Formula & Symmetry & System & Functional & Remark & Result & observed \\
\hline
ZrIn3N4 & Pm-3m & - & MACE-MPA-0 (machine-learned potential) & - & shear modulus (VRH average) 69.63 GPa; E_VRH 182.2 GPa; elastic tensor component C11 235.4 GPa; elastic tensor component C12 119.8 GPa; elastic tensor component C44 78.85 GPa; ν_H 0.308 & - \\
W2Mo2Se7Te & Pm & +1.5% biaxial strain in the (100) plane & GLLB-SC & - & calculated VBM–CBM gap 1.23 eV & - \\
Al5InSb6 & #157 & -2% equibiaxial strain in (0001) & PBE & - & strain energy per atom 8.721 meV/atom; average in-plane stress (tensile positive) -2.300 GPa & - \\
HgNi2Sn & #164 & - & PBE & - & mean atomic volume 18.0 Å³ per atom & - \\
K2NiAs2 & Cmcm & - & PBE & - & mean atomic volume 27.4 Å³ per atom & volume 26.32 Å³/atom (diffraction) \\
Ca2TiZrO6 & P4/mcc & - & PBEsol & - & mean atomic volume 12.0 Å³ per atom & - \\
MoNbSe8W2 & #25 & under uniaxial strain of -1.2% in the [001] direction & PBE+D3(BJ) & doubtful: the average over energy may be far from the value at the Fermi level itself, and can even change the other way & density of states within about 0.4 eV of the Fermi energy 0.267 states/eV per atom & - \\
ScInGa2O6 & R3 & +0.75% biaxial strain in the (0001) plane & PBEsol & - & mean atomic volume 10.9 Å³ per atom & - \\
CGeSi2 & #156 & +2% equibiaxial strain in (10-10) & GFN1-xTB (tight binding) & - & mean atomic volume 17.1 Å³ per atom & - \\
FeMn & #123 & under uniaxial strain of +0.8% in the [001] direction & PBE & doubtful & mean atomic volume 10.6 Å³ per atom & - \\
Pb2SSe & #10 & - & r2SCAN & doubtful & CBM effective mass 0.16 m_0 & - \\
Cd3Mg4O7 & Imm2 & -0.5% uniaxial strain along [010] & PBEsol & - & mean atomic volume 13.6 Å³ per atom & - \\
delta-NNb & - & with the lattice vectors of ZrN & LDA & - & bulk modulus 202 GPa & unstrained NNb (Fm-3m): bulk modulus 292 GPa (single crystal, from measured single-crystal elastic constants) \\
KMgAs & P63mc & - & PET-OMat-S (machine-learned potential) & - & mean atomic volume 33.6 Å³ per atom & - \\
Ge6Si5Zr & #156 & - & PBEsol & - & formation energy from the elements 0.14 eV/atom & - \\
MgCd2ZnTe4 & Cm & - & PBE & - & calculated direct gap E_g,dir 1.001 eV & - \\